Relaxed structures from a DFT study of interstitial N in GeSe2 (I-42d)

They can include metastable forms and reference structures, such as a clean host or a free molecule. Learned potentials proposed many of the starting structures, and made any amorphous part.

A periodic cell (Ge16NSe32, charge -3), relaxed in r2SCAN+rVV10 with forces of up to 0.13 eV/Å left:
49
Lattice="-11.5864 0 0 0 -11.5864 0 -5.7932 -5.7932 9.6418" pbc="T T T"
Ge -5.928 -11.52 -0.001
Ge -11.439 -0.047 0.077
Se -4.089 -4.72 0.779
Se -1.626 -6.983 0.859
Se -4.465 -10.01 1.126
Se -1.326 -1.497 1.248
Se -9.944 -10.357 1.343
Se -7.404 -1.202 1.282
Se -7.328 -7.151 1.376
Se -10.015 -4.338 1.405
Ge -5.884 -2.99 2.057
Ge -11.455 -8.605 2.178
Ge -5.856 -8.643 2.456
Ge -11.517 -2.909 2.532
Se -4.544 -13.05 3.443
Se -12.802 -10.119 3.583
Se -4.255 -7.296 3.577
Se -13.117 -4.3 3.601
Se -10.046 -7.361 3.716
Se -7.293 -4.222 3.669
Se -7.173 -10.09 3.801
Se -10.17 -13.059 3.868
Ge -14.323 -8.761 4.704
Ge -3.125 -2.839 4.666
Ge -8.646 -14.484 5.021
Ge -8.655 -8.684 5.045
Se -13.18 -13.133 5.921
Se -4.252 -10.131 5.892
Se -4.451 -4.408 5.903
Se -13.017 -7.217 5.968
Se -7.19 -7.156 6.152
Se -10.103 -4.415 6.151
Se -7.269 -13.058 6.313
Se -10.012 -10.154 6.302
Ge -14.516 -5.772 7.119
Ge -14.482 -11.583 7.182
Ge -8.658 -5.795 7.399
Ge -8.649 -11.623 7.689
Se -10.8 -13.097 7.854
Se -6.768 -9.982 8.108
Se -13.044 -15.894 8.264
Se -15.923 -7.25 8.323
Se -15.833 -12.963 8.536
Se -13.169 -10.137 8.512
Se -7.192 -15.965 8.637
Se -10.163 -7.213 8.588
Ge -11.705 -11.744 9.495
N -8.782 -11.861 9.579
Ge -17.268 -11.376 9.613

A periodic cell (Ge16NSe32, charge -1), relaxed in r2SCAN+rVV10:
49
Lattice="-11.5864 0 0 0 -11.5864 0 -5.7932 -5.7932 9.6418" pbc="T T T"
Ge -5.788 -5.855 0.064
Ge -11.615 -11.324 0.181
Se -1.651 -7.274 0.974
Se -4.272 -10.157 1.093
Se -10.299 -4.39 1.133
Se -7.179 -1.488 1.141
N -10.837 -9.921 1.172
Se -7.22 -7.367 1.235
Se -4.301 -4.375 1.186
Se -1.495 -1.403 1.177
Se -9.117 -10.213 2.04
Ge -11.829 -8.704 2.219
Ge -5.685 -8.757 2.415
Ge -11.707 -2.921 2.355
Ge -5.768 -2.93 2.363
Se -10.176 -13.143 3.529
Se -10.477 -7.285 3.526
Se -7.235 -4.387 3.529
Se -4.373 -13.079 3.626
Se -13.164 -10.143 3.581
Se -4.272 -7.238 3.584
Se -13.103 -4.373 3.607
Se -6.799 -10.225 3.858
Ge -8.972 -9.02 4.266
Ge -8.719 -2.978 4.737
Ge -2.937 -2.928 4.833
Ge -14.495 -8.681 4.868
Se -7.481 -7.454 5.685
Se -7.322 -13.067 5.939
Se -10.283 -10.236 5.886
Se -13.073 -13.052 6.009
Se -10.123 -4.415 5.969
Se -4.373 -4.368 6.046
Se -13.082 -7.24 6.108
Se -4.322 -10.074 6.183
Ge -8.81 -11.605 7.093
Ge -8.635 -5.941 7.058
Ge -14.484 -11.614 7.273
Ge -14.51 -5.765 7.298
Se -7.268 -15.985 8.308
Se -7.307 -10.183 8.273
Se -12.964 -15.925 8.368
Se -15.959 -13.063 8.441
Se -10.204 -13.04 8.367
Se -10.119 -7.265 8.362
Se -13.043 -10.215 8.514
Se -15.925 -7.027 8.71
Ge -5.917 -11.624 9.539
Ge -11.536 -5.81 9.582

A periodic cell (Ge16NSe32, charge +1), relaxed in r2SCAN+rVV10 with forces of up to 0.11 eV/Å left:
49
Lattice="-11.5864 0 0 0 -11.5864 0 -5.7932 -5.7932 9.6418" pbc="T T T"
Ge -11.646 -11.516 0.201
Se -1.514 -7.284 1.097
Se -7.185 -7.199 1.146
Se -4.315 -10.138 1.196
Se -8.975 -10.046 1.183
Se -10.215 -4.352 1.215
Se -4.26 -4.333 1.218
Se -7.151 -1.467 1.232
N -10.781 -10.131 1.258
Se -1.511 -1.451 1.292
Ge -11.688 -8.764 2.279
Ge -5.776 -8.681 2.345
Ge -5.716 -2.921 2.434
Ge -11.642 -2.921 2.455
Se -10.187 -7.327 3.423
Se -7.405 -10.192 3.453
Se -10.164 -13.052 3.61
Se -13.081 -10.14 3.614
Se -7.244 -4.34 3.569
Se -4.34 -13.054 3.694
Se -4.439 -7.262 3.673
Se -13.033 -4.372 3.703
Ge -8.796 -8.681 4.776
Ge -2.915 -8.675 4.834
Ge -8.678 -2.897 4.787
Ge -14.494 -14.509 4.884
Se -7.257 -7.287 5.93
Se -7.254 -13.012 5.98
Se -10.183 -10.145 5.994
Se -10.088 -4.39 6.001
Se -13.048 -13.045 6.063
Se -4.327 -10.111 6.077
Se -13.087 -7.214 6.059
Se -4.386 -4.347 6.093
Ge -8.695 -11.572 7.19
Ge -8.655 -5.841 7.212
Ge -14.468 -11.58 7.269
Ge -14.536 -5.786 7.287
Se -12.978 -15.909 8.397
Se -10.137 -13.004 8.391
Se -7.25 -10.124 8.386
Se -10.152 -7.266 8.382
Se -7.255 -15.963 8.464
Se -15.944 -13.014 8.456
Se -13.028 -10.118 8.467
Se -15.895 -7.122 8.705
Ge -5.844 -11.577 9.618
Ge -11.511 -11.527 9.632
Ge -11.525 -5.818 9.639

A periodic cell (Ge16NSe32, charge +3), relaxed in r2SCAN+rVV10:
49
Lattice="-11.5864 0 0 0 -11.5864 0 -5.7932 -5.7932 9.6418" pbc="T T T"
Ge -0.054 -11.42 0.049
Ge -0.16 -5.821 0.102
Se -9.302 -9.179 0.947
Se -4.232 -10.105 1.106
N -10.905 -9.979 1.171
Se -1.689 -7.273 1.226
Se -10.266 -4.345 1.195
Se -4.268 -4.333 1.229
Se -7.148 -1.419 1.19
Se -1.48 -1.311 1.222
Se -7.105 -7.148 1.318
Ge -11.951 -8.848 2.36
Ge -5.716 -8.792 2.362
Ge -11.681 -2.851 2.4
Ge -5.733 -2.881 2.429
Se -10.042 -7.495 3.104
Se -7.483 -10.253 3.203
Se -7.254 -4.326 3.53
Se -10.198 -13.036 3.592
Se -4.338 -12.999 3.643
Se -13.073 -4.306 3.638
Se -13.108 -10.273 3.79
Se -4.434 -7.394 3.773
Ge -8.677 -8.786 4.712
Ge -8.762 -2.943 4.74
Ge -2.929 -14.457 4.848
Ge -14.539 -8.779 4.991
Se -7.222 -7.293 5.837
Se -10.178 -4.575 5.818
Se -10.171 -10.113 5.95
Se -7.334 -13.1 5.977
Se -4.38 -4.332 6.039
Se -13.065 -13.062 6.12
Se -13.07 -7.258 6.082
Se -4.403 -10.176 6.256
Ge -8.694 -5.913 7.128
Ge -8.73 -11.601 7.15
Ge -14.493 -5.725 7.236
Ge -14.478 -11.643 7.366
Se -7.309 -15.946 8.302
Se -10.208 -13.007 8.339
Se -12.957 -15.87 8.432
Se -7.227 -10.202 8.352
Se -10.166 -7.319 8.356
Se -16.047 -13.144 8.561
Se -13.111 -10.14 8.566
Se -15.816 -7.029 8.707
Ge -11.501 -11.504 9.621
Ge -11.47 -5.818 9.616

A periodic cell (Ge16NSe32, atomic moments summing to 0.7 μB), relaxed in r2SCAN+rVV10 with forces of up to 0.21 eV/Å left:
49
Lattice="-11.5864 0 0 0 -11.5864 0 -5.7932 -5.7932 9.6418" pbc="T T T"
Ge -5.743 -5.789 0.039
Ge -0.043 -5.837 0.025
Ge -0.132 -11.46 0.12
Se -9.105 -9.984 0.988
N -10.89 -10.146 1.241
Se -4.343 -10.134 1.217
Se -7.201 -7.253 1.212
Se -1.504 -7.267 1.225
Se -10.206 -4.353 1.204
Se -4.292 -4.294 1.18
Se -1.528 -1.472 1.199
Se -7.196 -1.415 1.185
Ge -11.72 -8.845 2.359
Ge -11.636 -2.884 2.399
Ge -5.758 -2.871 2.382
Ge -5.779 -8.699 2.453
Se -10.157 -13.015 3.548
Se -10.176 -7.435 3.484
Se -7.236 -4.319 3.539
Se -4.33 -7.246 3.638
Se -4.373 -13.021 3.662
Se -13.127 -10.215 3.673
Se -13.044 -4.324 3.651
Se -7.111 -10.174 3.763
Ge -8.693 -2.884 4.734
Ge -2.924 -14.474 4.839
Ge -8.699 -8.744 4.807
Ge -14.512 -8.707 4.875
Se -10.12 -4.36 5.92
Se -7.276 -13.036 5.978
Se -10.146 -10.162 6.032
Se -7.272 -7.237 5.969
Se -4.347 -4.348 6.048
Se -13.074 -13.037 6.061
Se -13.068 -7.244 6.053
Se -4.352 -10.108 6.154
Ge -8.715 -11.624 7.228
Ge -8.691 -5.776 7.184
Ge -14.489 -11.592 7.305
Ge -14.47 -5.751 7.27
Se -12.797 -15.926 8.223
Se -7.308 -15.875 8.413
Se -10.144 -13.056 8.446
Se -7.252 -10.192 8.424
Se -10.078 -7.248 8.417
Se -15.945 -13.055 8.479
Se -13.025 -10.158 8.493
Se -15.936 -7.047 8.63
Ge -11.523 -5.799 9.608

A periodic cell (Ge16NSe32, charge +2, atomic moments summing to 0.7 μB), relaxed in r2SCAN+rVV10:
49
Lattice="-11.5864 0 0 0 -11.5864 0 -5.7932 -5.7932 9.6418" pbc="T T T"
Ge -11.643 -11.398 0.103
Ge -0.145 -5.862 0.111
Se -9.32 -9.237 0.855
Se -4.272 -10.129 1.137
Se -7.139 -1.432 1.137
N -10.917 -9.968 1.219
Se -1.677 -7.294 1.229
Se -10.25 -4.388 1.22
Se -4.253 -4.313 1.195
Se -1.467 -1.354 1.221
Se -7.123 -7.112 1.286
Ge -5.787 -8.784 2.328
Ge -11.899 -8.815 2.427
Ge -11.657 -2.874 2.409
Ge -5.721 -2.871 2.393
Se -7.62 -10.181 3.14
Se -10.298 -7.358 3.45
Se -7.236 -4.312 3.507
Se -10.181 -13.036 3.585
Se -4.342 -12.999 3.641
Se -13.067 -4.322 3.64
Se -13.152 -10.284 3.751
Se -4.467 -7.425 3.754
Ge -8.79 -8.728 4.705
Ge -8.705 -2.911 4.735
Ge -2.931 -14.468 4.834
Ge -14.565 -8.81 4.972
Se -7.235 -7.307 5.815
Se -7.28 -13.048 5.95
Se -10.117 -4.485 5.867
Se -10.167 -10.156 5.984
Se -4.366 -4.338 6.04
Se -13.068 -13.081 6.112
Se -13.106 -7.284 6.059
Se -4.407 -10.196 6.272
Ge -8.655 -5.897 7.118
Ge -8.705 -11.612 7.166
Ge -14.466 -5.721 7.241
Ge -14.48 -11.668 7.369
Se -12.793 -15.907 8.257
Se -7.303 -15.942 8.336
Se -10.178 -13.025 8.36
Se -7.221 -10.211 8.392
Se -10.087 -7.325 8.352
Se -16.06 -13.167 8.521
Se -13.1 -10.153 8.543
Se -15.783 -6.982 8.764
Ge -11.489 -11.516 9.616
Ge -11.455 -5.835 9.563

A periodic cell (Ge16NSe32, charge -1), relaxed in r2SCAN+rVV10 with forces of up to 0.17 eV/Å left:
49
Lattice="-11.5864 0 0 0 -11.5864 0 -5.7932 -5.7932 9.6418" pbc="T T T"
Ge -11.596 -11.277 0.089
Ge -5.862 -5.904 0.235
N -10.793 -9.888 1.08
Se -4.264 -4.282 1.124
Se -1.431 -1.347 1.141
Se -4.357 -10.202 1.219
Se -7.439 -7.678 1.172
Se -1.532 -7.188 1.2
Se -10.195 -4.331 1.155
Se -7.21 -1.47 1.165
Se -9.062 -10.145 1.793
Ge -11.709 -8.754 2.284
Ge -5.71 -2.883 2.328
Ge -11.621 -2.842 2.337
Ge -5.819 -8.798 2.459
Se -10.115 -13.041 3.528
Se -7.191 -4.328 3.51
Se -4.359 -13.013 3.627
Se -13.114 -10.162 3.598
Se -10.264 -7.372 3.592
Se -4.354 -7.272 3.564
Se -13.035 -4.282 3.588
Se -6.948 -10.184 4.004
Ge -8.667 -2.918 4.725
Ge -2.9 -14.443 4.803
Ge -8.745 -8.786 4.77
Ge -2.925 -8.696 4.833
Se -10.121 -4.369 5.895
Se -7.28 -13.074 5.997
Se -13.044 -13.025 6.032
Se -10.189 -10.196 6.022
Se -7.314 -7.257 5.981
Se -13.076 -7.231 6.01
Se -4.337 -4.333 5.975
Se -4.317 -10.099 6.162
Ge -8.772 -11.661 7.232
Ge -8.689 -5.769 7.18
Ge -14.471 -5.734 7.211
Ge -14.45 -11.583 7.304
Se -12.879 -15.922 8.23
Se -7.308 -15.833 8.379
Se -7.256 -10.21 8.364
Se -10.115 -7.212 8.398
Se -15.931 -13.056 8.469
Se -10.181 -13.044 8.495
Se -12.997 -10.212 8.518
Se -15.911 -6.974 8.619
Ge -5.832 -11.61 9.628
Ge -11.592 -5.793 9.596

A periodic cell (Ge16NSe32, charge -2, atomic moments summing to 0.7 μB), relaxed in r2SCAN+rVV10 with forces of up to 0.11 eV/Å left:
49
Lattice="-11.5864 0 0 0 -11.5864 0 -5.7932 -5.7932 9.6418" pbc="T T T"
Ge -5.759 -11.594 0.026
Ge -5.811 -5.807 0.03
Ge -11.38 -11.789 0.567
Se -9.834 -9.614 1.025
Se -7.285 -7.289 1.161
Se -1.392 -7.229 1.219
Se -10.159 -4.485 1.221
Se -4.359 -4.331 1.203
Se -1.522 -1.902 1.212
Se -7.216 -1.435 1.229
Se -4.362 -10.121 1.252
Ge -5.826 -8.666 2.432
Ge -11.39 -8.591 2.378
Ge -5.834 -2.929 2.427
Ge -11.676 -3.157 2.535
Se -10.15 -12.041 2.806
Se -4.315 -7.217 3.546
Se -7.397 -4.316 3.53
Se -12.834 -10.113 3.558
N -10.517 -13.755 3.655
Se -4.379 -13.158 3.714
Se -7.224 -10.073 3.72
Se -10.155 -7.151 3.817
Se -13.111 -4.584 3.783
Ge -9.084 -2.933 4.611
Ge -14.4 -8.693 4.695
Ge -8.676 -8.618 4.921
Ge -14.492 -3.024 4.886
Se -7.551 -13.052 5.694
Se -4.287 -10.129 5.89
Se -13.021 -13.059 5.955
Se -10.176 -10.031 6.125
Se -13.046 -7.294 6.054
Se -7.213 -7.211 6.122
Se -10.208 -4.375 6.079
Se -4.357 -4.4 6.159
Ge -14.473 -11.578 7.126
Ge -8.771 -11.63 7.144
Ge -14.534 -5.936 7.326
Ge -8.598 -5.684 7.339
Se -15.982 -13.024 8.232
Se -7.253 -10.244 8.318
Se -13.033 -16.015 8.423
Se -13.059 -10.186 8.433
Se -10.101 -7.191 8.446
Se -10.146 -13.035 8.457
Se -15.898 -7.349 8.557
Se -7.158 -16.091 8.683
Ge -5.791 -11.633 9.566

A periodic cell (Ge16NSe32, charge -2, atomic moments summing to 0.7 μB), relaxed in r2SCAN+rVV10 with forces of up to 0.33 eV/Å left:
49
Lattice="-11.5864 0 0 0 -11.5864 0 -5.7932 -5.7932 9.6418" pbc="T T T"
Ge -5.882 -11.537 0.132
Ge -11.365 -5.778 0.087
Se -4.093 -4.413 0.64
Se -10.131 -10.132 1.237
Se -1.393 -7.176 1.16
Se -1.376 -1.407 1.2
Se -4.423 -10.089 1.326
Se -7.278 -1.458 1.272
Se -7.21 -7.074 1.421
Se -9.975 -4.318 1.366
Ge -5.721 -3.102 2.22
Ge -11.639 -8.683 2.411
Ge -11.524 -2.867 2.405
Ge -5.777 -8.586 2.567
Se -4.437 -13.091 3.509
Se -13.053 -4.297 3.521
Se -13.092 -10.06 3.59
Se -10.151 -7.287 3.632
Se -10.121 -13.033 3.678
Se -7.267 -10.077 3.677
Se -4.306 -7.204 3.742
Se -7.228 -4.318 3.741
Ge -2.946 -2.851 4.707
Ge -8.648 -14.468 4.889
Ge -8.775 -8.732 4.914
Ge -14.448 -8.664 5.095
Se -13.101 -13.032 5.922
Se -4.523 -10.417 6.008
Se -10.298 -10.142 6.024
Se -12.851 -6.908 6.017
Se -10.171 -4.359 6.013
Se -4.301 -4.277 6.034
Se -7.341 -12.912 6.149
Se -7.338 -7.275 6.131
Ge -14.567 -11.671 7.211
Ge -14.388 -5.671 7.238
Ge -9.094 -11.794 7.308
Ge -8.743 -5.745 7.287
Se -10.609 -13.34 8.233
Se -7.235 -15.903 8.444
Se -13.1 -10.217 8.404
Se -15.899 -7.159 8.361
Se -6.952 -10.088 8.488
Se -13.089 -15.83 8.613
Se -15.772 -13.139 8.617
Se -10.133 -7.129 8.594
N -8.463 -11.076 8.889
Ge -17.336 -17.34 9.625
Ge -11.605 -11.679 9.563

A periodic cell (Ge16NSe32, charge -3), relaxed in r2SCAN+rVV10 with forces of up to 0.37 eV/Å left:
49
Lattice="-11.5864 0 0 0 -11.5864 0 -5.7932 -5.7932 9.6418" pbc="T T T"
Ge -11.558 -5.646 0.068
Ge -5.737 -5.728 0.292
Ge -11.683 -11.632 0.415
Se -3.981 -3.92 0.946
Se -1.997 -1.856 0.926
Se -9.986 -9.793 0.991
Se -7.395 -7.516 1.022
Se -4.338 -10.178 1.14
Se -1.397 -7.163 1.223
Se -7.142 -1.419 1.323
Se -10.266 -4.179 1.41
Ge -5.894 -8.8 2.299
Ge -11.45 -8.597 2.346
Ge -12.042 -2.854 2.397
Ge -5.507 -2.818 2.372
N -9.053 -2.275 3.032
Se -10.542 -12.85 3.396
Se -12.953 -10.121 3.436
Se -4.387 -7.327 3.448
Se -6.71 -4.485 3.534
Se -7.239 -10.213 3.665
Se -4.303 -12.972 3.832
Se -10.149 -7.211 3.762
Se -13.162 -4.404 3.834
Ge -8.339 -3.044 4.535
Ge -2.881 -8.72 4.66
Ge -8.636 -8.703 4.831
Ge -14.518 -14.487 5.03
Se -9.943 -4.307 5.784
Se -13.142 -7.232 5.914
Se -7.167 -13.116 5.993
Se -10.065 -10.186 6.019
Se -4.268 -10.125 5.957
Se -7.177 -7.229 5.992
Se -13.01 -13.018 6.15
Se -4.386 -4.266 6.32
Ge -8.679 -11.749 7.195
Ge -8.606 -5.701 7.159
Ge -14.388 -11.446 7.302
Ge -14.571 -5.896 7.341
Se -10.165 -7.204 8.126
Se -7.187 -10.223 8.246
Se -12.963 -16.042 8.328
Se -7.212 -15.978 8.48
Se -10.164 -13.007 8.487
Se -15.85 -12.857 8.51
Se -12.974 -10.066 8.543
Se -15.907 -7.246 8.687
Ge -11.527 -5.888 9.567

A periodic cell (Ge16NSe32, charge -3), relaxed in r2SCAN+rVV10 with forces of up to 0.14 eV/Å left:
49
Lattice="-11.5864 0 0 0 -11.5864 0 -5.7932 -5.7932 9.6418" pbc="T T T"
Ge -5.829 -5.843 0.259
Ge -11.373 -11.644 0.587
Se -9.644 -9.562 1.077
Se -7.529 -7.527 1.14
Se -4.273 -4.115 1.106
Se -1.313 -7.276 1.221
Se -10.15 -4.474 1.192
Se -1.5 -1.833 1.163
Se -7.23 -1.406 1.234
Se -4.443 -10.132 1.283
Ge -11.294 -8.605 2.402
Ge -5.767 -2.861 2.409
Ge -5.968 -8.722 2.455
Ge -11.682 -3.134 2.486
Se -10.136 -12.064 2.886
Se -12.774 -10.137 3.523
Se -4.394 -7.246 3.487
Se -7.319 -4.316 3.477
N -10.498 -2.209 3.627
Se -13.121 -4.558 3.738
Se -4.386 -13.079 3.77
Se -7.198 -10.149 3.881
Se -10.15 -7.164 3.888
Ge -2.817 -8.7 4.618
Ge -9.058 -2.978 4.57
Ge -14.493 -2.999 4.86
Ge -8.687 -8.663 4.98
Se -7.578 -13.103 5.707
Se -4.236 -10.136 5.891
Se -13.008 -13.078 5.965
Se -13.063 -7.29 5.982
Se -10.239 -4.385 5.993
Se -4.359 -4.396 6.114
Se -10.179 -10.055 6.206
Se -7.25 -7.209 6.151
Ge -8.8 -11.7 7.204
Ge -14.419 -11.563 7.161
Ge -14.546 -5.949 7.278
Ge -8.644 -5.643 7.316
Se -15.982 -13.03 8.193
Se -13.031 -16.019 8.343
Se -7.245 -10.265 8.3
Se -10.113 -7.177 8.422
Se -13.03 -10.213 8.483
Se -7.252 -15.999 8.605
Se -10.145 -13.051 8.554
Se -15.903 -7.296 8.565
Ge -5.771 -11.639 9.543
Ge -11.584 -5.797 9.632

A periodic cell (Ge16NSe32, charge -1), relaxed in r2SCAN+rVV10:
49
Lattice="-11.5864 0 0 0 -11.5864 0 -5.7932 -5.7932 9.6418" pbc="T T T"
Ge -5.734 -11.585 0.023
Ge -11.317 -11.872 0.544
Se -10.044 -9.713 0.965
Se -4.339 -10.112 1.245
Se -7.248 -7.264 1.177
Se -1.461 -7.198 1.2
Se -10.168 -4.473 1.209
Se -4.37 -4.375 1.214
Se -1.467 -1.818 1.246
Se -7.176 -1.444 1.216
Ge -5.792 -8.651 2.429
Ge -11.523 -8.587 2.386
Ge -5.827 -2.949 2.431
Ge -11.646 -3.166 2.564
Se -10.144 -12.042 2.776
Se -7.398 -4.318 3.546
Se -12.916 -10.105 3.591
Se -7.236 -10.078 3.646
Se -4.315 -7.195 3.581
N -10.493 -13.747 3.672
Se -4.361 -13.16 3.685
Se -10.154 -7.16 3.714
Se -13.093 -4.576 3.788
Ge -9.05 -2.918 4.626
Ge -2.861 -8.682 4.744
Ge -8.687 -8.625 4.856
Ge -14.493 -3.015 4.884
Se -7.541 -13.018 5.709
Se -4.308 -10.142 5.924
Se -13.029 -13.059 5.962
Se -10.176 -10.022 6.08
Se -13.06 -7.299 6.085
Se -7.221 -7.214 6.062
Se -10.138 -4.388 6.143
Se -4.356 -4.397 6.153
Ge -14.481 -11.593 7.15
Ge -8.776 -11.597 7.143
Ge -14.511 -5.891 7.334
Ge -8.555 -5.734 7.37
Se -15.992 -13.029 8.268
Se -7.261 -10.207 8.318
Se -10.162 -13.026 8.421
Se -13.067 -10.168 8.425
Se -13.027 -15.988 8.458
Se -10.09 -7.213 8.451
Se -15.862 -7.364 8.564
Se -7.049 -16.168 8.754
Ge -11.611 -11.593 9.633
Ge -5.82 -11.62 9.562

A periodic cell (Ge16NSe32, atomic moments summing to 0.7 μB), relaxed in r2SCAN+rVV10 with forces of up to 0.19 eV/Å left:
49
Lattice="-11.5864 0 0 0 -11.5864 0 -5.7932 -5.7932 9.6418" pbc="T T T"
Ge -5.832 -5.803 0.011
Ge -11.542 -11.622 0.069
Ge -5.813 -11.611 0.062
Se -10.168 -9.848 0.908
Se -7.257 -7.268 1.196
Se -1.477 -7.167 1.151
Se -10.12 -4.407 1.204
Se -7.261 -1.531 1.211
Se -4.373 -10.165 1.251
Se -4.411 -4.369 1.253
Se -1.272 -1.458 1.457
Ge -11.609 -8.616 2.328
Ge -5.785 -8.655 2.441
Ge -5.855 -2.954 2.493
Ge -11.486 -3.041 2.589
Se -9.768 -12.16 3.075
Se -13.007 -10.098 3.539
Se -7.237 -10.13 3.601
Se -10.155 -7.253 3.612
Se -4.285 -7.202 3.584
N -10.198 -13.799 3.742
Se -4.384 -13.098 3.668
Se -13.097 -4.429 3.651
Se -7.317 -4.406 3.668
Ge -14.435 -8.659 4.779
Ge -8.745 -8.738 4.803
Ge -8.895 -3.047 4.84
Ge -14.497 -2.944 4.856
Se -7.443 -13.12 5.943
Se -4.31 -10.118 5.932
Se -13.021 -13.043 5.97
Se -10.205 -10.142 6.044
Se -7.3 -7.312 6.02
Se -13.009 -7.258 6.055
Se -10.242 -4.5 6.118
Se -4.351 -4.369 6.092
Ge -14.461 -11.558 7.154
Ge -8.754 -11.607 7.217
Ge -14.491 -5.846 7.25
Ge -8.726 -5.903 7.293
Se -15.933 -12.98 8.34
Se -7.246 -10.145 8.335
Se -13.033 -10.146 8.417
Se -7.28 -16.06 8.489
Se -13.068 -15.991 8.485
Se -10.154 -13.037 8.48
Se -15.928 -7.281 8.478
Se -10.154 -7.311 8.552
Ge -5.802 -11.561 9.577

A periodic cell (Ge16NSe32, charge -1), relaxed in r2SCAN+rVV10 with forces of up to 0.11 eV/Å left:
49
Lattice="-11.5864 0 0 0 -11.5864 0 -5.7932 -5.7932 9.6418" pbc="T T T"
Ge -11.582 -5.83 0.048
Ge -5.783 -5.769 0.081
Ge -11.661 -11.48 0.229
Se -9.115 -9.912 0.595
Se -7.314 -7.322 1.083
Se -4.379 -10.133 1.211
Se -1.392 -7.339 1.214
Se -4.287 -4.254 1.171
Se -1.525 -1.514 1.22
Se -7.278 -1.34 1.217
Se -10.176 -4.351 1.254
N -10.777 -10.376 1.472
Ge -5.781 -2.827 2.335
Ge -11.611 -8.961 2.359
Ge -5.886 -8.715 2.386
Ge -11.623 -2.885 2.434
Se -10.164 -7.467 3.509
Se -4.4 -7.245 3.529
Se -10.115 -13.031 3.578
Se -7.198 -4.289 3.555
Se -4.382 -13.011 3.653
Se -13.164 -10.188 3.66
Se -13.04 -4.313 3.686
Se -7.141 -10.173 3.78
Ge -2.931 -14.446 4.849
Ge -8.689 -8.75 4.839
Ge -2.974 -8.658 4.803
Ge -8.665 -2.895 4.783
Se -10.094 -4.374 5.949
Se -7.242 -13.052 6.034
Se -13.075 -12.994 6.049
Se -7.256 -7.251 6.015
Se -13.124 -7.222 6.005
Se -4.367 -4.317 6.039
Se -10.13 -10.165 6.076
Se -4.394 -10.065 6.082
Ge -14.499 -11.496 7.247
Ge -8.651 -5.779 7.233
Ge -8.699 -11.631 7.267
Ge -14.53 -5.752 7.283
Se -12.769 -15.97 8.132
Se -10.086 -7.232 8.443
Se -7.276 -15.906 8.496
Se -15.89 -12.981 8.45
Se -10.141 -13.026 8.493
Se -7.246 -10.2 8.48
Se -13.006 -10.119 8.464
Se -15.988 -7.091 8.597
Ge -11.568 -5.791 9.609

A periodic cell (Ge16NSe32, charge +1), relaxed in r2SCAN+rVV10 with forces of up to 0.14 eV/Å left:
49
Lattice="-11.5864 0 0 0 -11.5864 0 -5.7932 -5.7932 9.6418" pbc="T T T"
Ge -5.821 -11.491 0
Ge -5.717 -5.816 0.008
Se -1.672 -1.462 1.033
Se -1.465 -7.386 1.069
Se -10.237 -4.332 1.146
Se -7.113 -1.582 1.093
N -10.98 -10.402 1.202
Se -4.318 -10.129 1.202
Se -4.237 -4.397 1.2
Se -7.149 -7.228 1.264
Se -9.554 -11.219 1.937
Ge -11.705 -8.945 2.242
Ge -11.784 -2.891 2.203
Ge -5.67 -2.933 2.372
Ge -5.676 -8.641 2.468
Se -10.043 -7.562 3.196
Se -7.317 -4.285 3.462
Se -4.349 -13.033 3.646
Se -10.461 -12.934 3.596
Se -4.214 -7.192 3.636
Se -13.052 -4.32 3.583
Se -13.108 -10.184 3.681
Se -6.92 -10.121 3.829
Ge -8.668 -14.388 4.674
Ge -8.69 -8.79 4.715
Ge -2.911 -14.483 4.84
Ge -14.459 -8.66 4.905
Se -10.197 -4.245 5.781
Se -7.271 -12.937 5.883
Se -7.361 -7.205 5.886
Se -10.167 -10.157 5.967
Se -4.364 -4.359 5.995
Se -13.025 -13.134 6.104
Se -4.28 -10.172 6.092
Se -13.038 -7.222 6.159
Ge -8.771 -5.693 7.037
Ge -8.739 -11.596 7.191
Ge -14.417 -11.613 7.284
Ge -14.555 -5.772 7.287
Se -7.365 -15.813 8.267
Se -10.243 -7.074 8.272
Se -15.908 -13.06 8.447
Se -10.141 -13.077 8.385
Se -7.259 -10.188 8.379
Se -16.116 -7.158 8.418
Se -12.986 -10.168 8.487
Se -13.27 -15.89 8.66
Ge -6.046 -17.302 9.533
Ge -5.83 -11.648 9.585

A periodic cell (Ge16NSe32, atomic moments summing to 0.6 μB), relaxed in r2SCAN+rVV10 with forces of up to 0.17 eV/Å left:
49
Lattice="-11.5864 0 0 0 -11.5864 0 -5.7932 -5.7932 9.6418" pbc="T T T"
Ge -5.773 -5.852 0.002
N -10.923 -10.149 1.105
Se -1.545 -7.284 1.078
Se -10.24 -4.366 1.128
Se -1.536 -1.435 1.113
Se -4.337 -10.167 1.199
Se -7.199 -7.297 1.239
Se -4.316 -4.412 1.188
Se -7.208 -1.525 1.171
Se -9.291 -10.571 1.8
Ge -11.744 -8.833 2.213
Ge -11.694 -2.908 2.303
Ge -5.703 -8.683 2.449
Ge -5.759 -2.949 2.369
Se -10.154 -7.453 3.326
Se -7.282 -4.363 3.531
Se -10.251 -13.084 3.561
Se -4.378 -13.06 3.607
Se -13.108 -10.178 3.615
Se -4.258 -7.22 3.626
Se -13.091 -4.355 3.559
Se -6.944 -10.129 3.856
Ge -8.732 -8.775 4.704
Ge -8.734 -2.926 4.724
Ge -2.926 -2.912 4.796
Ge -14.466 -8.691 4.866
Se -7.314 -13.039 5.923
Se -10.196 -10.191 5.92
Se -7.36 -7.258 5.939
Se -10.211 -4.373 5.889
Se -13.061 -13.072 6.013
Se -4.359 -4.365 5.998
Se -4.308 -10.14 6.101
Se -13.053 -7.252 6.115
Ge -8.784 -5.8 7.133
Ge -8.76 -11.615 7.153
Ge -14.472 -11.631 7.262
Ge -14.506 -5.755 7.261
Se -7.372 -15.876 8.298
Se -7.291 -10.18 8.337
Se -13.03 -15.901 8.425
Se -15.952 -13.074 8.436
Se -10.174 -13.077 8.368
Se -10.185 -7.223 8.407
Se -13.032 -10.199 8.479
Se -15.992 -7.087 8.544
Ge -11.613 -17.369 9.64
Ge -5.951 -17.225 9.616
Ge -5.866 -11.628 9.563
